| Compound | Symmetry | Case | observed | Functional | Remark | Result |
|---|---|---|---|---|---|---|
| RbHS (rubidium bisulfide) | P2_1/m, monoclinic | lattice fixed to that of KHS | - | vdW-DF3-opt1 | - | calculated band gap E_g 3.3 eV |
| TiZnAg2S3Te | Cm, monoclinic | - | - | r²SCAN | - | volume per atom 24 Å³ per atom |
| Co7Ag | Fm-3m | on the lattice of Co7Cu | - | MACE-MPA-0 (machine-learned potential) | - | lowest optical-branch frequency at the BZ center (negative for an imaginary mode) 92.62 cm^-1 |
| B19 PtV | - | - | PtV (P4/mmm): volume = 14.08 Å³/atom (diffraction) | r²SCAN | - | volume per atom 14 Å³ per atom |
| WTa | P2_1/m, monoclinic | - | - | MACE-MPA-0 (machine-learned potential) | - | volume per atom 17 Å³ per atom |
| ordered PbS0.25Te0.75 | C2/m, monoclinic | +0.75% strain applied along the [010] axis | - | MACE-MPA-0 (machine-learned potential) | - | elastic strain energy 0.248 meV per atom; uniaxial tensile stress (negative in compression) 0.320 GPa |
| In2Bi2S5O | P1, triclinic | -2.25% biaxial strain parallel to (010) | - | r2SCAN+SOC | - | elastic strain energy 6.956 meV per atom; mean in-plane normal stress in the tension-positive convention -2.131 GPa |
| CaMg5N2Bi2 | I4/mmm, tetragonal | - | - | r²SCAN | - | hole effective mass (harmonic mean over directions) 0.133 m₀; G_Hill 60.17 GPa; isotropic Young's modulus in the Voigt–Reuss–Hill (VRH) scheme 143.2 GPa; highest zone-center phonon frequency of the computed cell 460.6 cm^-1; polycrystalline Poisson's ratio ν (Hill average) 0.190; polycrystalline longitudinal elastic wave velocity v_l 5.291 km s⁻¹ |
| Sn2CdPbSe4 | P2/m, monoclinic | -0.8% biaxial strain parallel to (001) | - | r²SCAN | - | volume per atom 27 Å³ per atom |
| Co4TiGe3 | I4/mmm, tetragonal | - | - | SOGGA | - | volume per atom 12 Å³ per atom |
| Mg2PdO4 | Cmmm | - | - | DFT-LDA | - | low-frequency dielectric constant 9 |
| Li5NaO6 | Cm, monoclinic | - | - | GGA-PBEsol | - | compression modulus 59 GPa |
| Sr4As2HBr | R-3m, rhombohedral | - | - | rev-vdW-DF2 | - | volume per atom 30 Å³ per atom |
| ZnCs2F5 | P4/mmm, tetragonal | +1% biaxial strain parallel to (001) | - | MACE-MPA-0 (machine-learned potential) | without LO-TO splitting | highest-frequency Γ mode without LO–TO splitting 439 cm^-1 |
| SnZnAgCuS4 | I-4, tetragonal | - | - | BEEF-vdW | - | highest zone-center phonon frequency of the computed cell 310.3 cm^-1 |
| RhZrHf2 | P4/mmm, tetragonal | - | - | r2SCAN-L | - | electronic DOS in a window of about ±0.2 eV centered on the Fermi energy 0.980 states/eV per atom |
| BeCN2 | I-42d, tetragonal | - | - | r2SCAN+D4 | - | volume per atom 9 Å³ per atom |
| Zn5CdSe6 | R3m, rhombohedral | - | - | r²SCAN | - | theoretical density 5.335 g cm⁻³; average distance from each atom to its closest neighbor 2.465 angstrom; lattice parameter along the a axis 4.050 angstrom; lattice constant c 60.02 angstrom; mean Se-site bond distance (CN = 4) 2.489 angstrom |
| ZnCuNiMg | F-43m, cubic | P = 7.5 GPa | - | SCAN | - | electronic DOS in a window of about ±0.2 eV centered on the Fermi energy 0.390 states/eV per atom; average v_F 8.168 10⁵ m/s |
| GaAlWO6 | P-31c | on the lattice of InAlWO6 | - | r2SCAN+D3(BJ) | - | calculated minimum vertical band gap 2.842 eV |
| AuRb2F | R-3m, rhombohedral | - | - | HSE | - | ΔH_f -1.4 eV atom⁻¹ |
| PbSn2Si | P-6m2, hexagonal | lattice fixed to that of Sn2GeSi | - | HSE12s | - | calculated band gap E_g 0.0 eV |
| AuTa4 | I4/m, tetragonal | +2% biaxial strain parallel to (110) | - | r²SCAN | - | electronic DOS in a window of about ±0.2 eV centered on the Fermi energy 0.848 states/eV per atom; elastic strain energy 11.56 meV per atom; mean in-plane normal stress in the tension-positive convention 5.065 GPa |
| LiZnP (lithium zinc phosphide) | P4/nmm, tetragonal | - | - | r2SCAN0 | - | calculated minimum vertical band gap 3.015 eV |